We ran HSE06 hybrid DFT on In3AlGa2P3As3 (P31m) and found that its calculated band gap is 0.8 eV.
When the (110) surface plane of AlAs (aluminum arsenide) (thickness t = 10.1 Å) is calculated with HSE06 hybrid DFT, the calculated band gap is 1.5 eV. Experimentally, bulk AlAs (F-43m) has a band gap of 2.16 eV (298 K).
We ran DFT-LDA on Y3Th (#221) and found that its calculated band gap is 0.0 eV.
We ran DFT (PBEsol) on theta-aluminum oxide and found that its calculated band gap is 4.5 eV. As measured, it has a band gap of 7.4 eV (θ).
When the (10-10) surface plane of w-boron nitride (#186) (thickness t = 11.1 Å) is calculated with DFT-LDA, the calculated band gap is 3.8 eV. Experimentally, bulk BN (hexagonal, P63/mmc) has a band gap of 5.8 eV (298 K).
When the (110) surface plane of TiMoN (#109) (thickness t = 5.9 Å) is calculated with DFT-LDA, the calculated band gap is 0.0 eV.
We ran HSE06@PBE on the (11-20) surface of Cd2ZnTe3 (P3m1) (9.2 Å film) and found that its calculated band gap is 2.1 eV.
When ordered In0.5Ga0.5Se (#160) is calculated with PBE+D3(BJ), the calculated band gap is 0.3 eV.
We ran WC on the (001) surface plane of Nb (niobium metal) (thickness t = 4.9 Å) and found that its calculated band gap is 0.0 eV. Experiment gives bulk Nb (Im-3m) a band gap of 0 eV (a metal, no gap).
When a (001) film of Cu (about 11 Å thick) is calculated with DFT (PBE), the calculated band gap is 0.0 eV.
We ran vdW-DF2 on TiGeO4 (#65) and found that its calculated band gap is 1.1 eV.
We ran HSE06 hybrid DFT on a free-standing 2D crystal of Cd2AsI (#156) (2-layer-thick film) and found that its calculated band gap is 0.6 eV.
We ran DFT (PBE) on ZnCd2Sb2P4 (#111) and found that its calculated band gap is 0.0 eV.
When the (010) surface plane of VWSi4 (#65) (thickness t = 3.9 Å) is calculated with optB88-vdW, the calculated band gap is 0.0 eV.
We ran HSE06@PBE on rutile stannic oxide (#136) and found that its calculated band gap is 2.4 eV. Experimentally, SnO2 (P42/mnm) has a band gap of 3.8 eV (rutile, powder, UV-vis-NIR diffuse reflectance).
We ran PBE+U on Cu2In2STe2Se (#1) and found that its calculated band gap is 0.3 eV.
When GeHfN2O (#8) is calculated with DFT (PBEsol), the calculated band gap is 2.6 eV.
When a free-standing 2D crystal of In2Ga2Se3S is calculated with DFT (PBEsol), the calculated band gap is 1.5 eV.
When a free-standing 2D crystal of InGaSSe (#160) (3-layer-thick film) is calculated with rSCAN, the calculated band gap is 1.1 eV.
When a film, in (001) orientation, of SiO2 (silicon dioxide) (approximately 9 Å thick, with Se on the outermost O sites) is calculated with SCAN, the calculated band gap is 2.8 eV.
We ran DFT (PBEsol) on Ag2Cd (#71) and found that its calculated band gap is 0.0 eV.
We ran DFT (PBE) on corundum-type indium(III) sulfide and found that its calculated band gap is 0.3 eV. As measured, In2S3 (β, I41/amd) has a band gap of 2.0 eV (direct).
When the (11-20) surface plane of AlB2 (aluminum diboride) (#191) (thickness t = 10.5 Å) is calculated with rSCAN, the calculated band gap is 0.0 eV.
We ran r2SCAN meta-GGA on the (010) surface plane of Ga3AlP2As2 (#8) (thickness t = 9.8 Å) and found that its calculated band gap is 1.1 eV.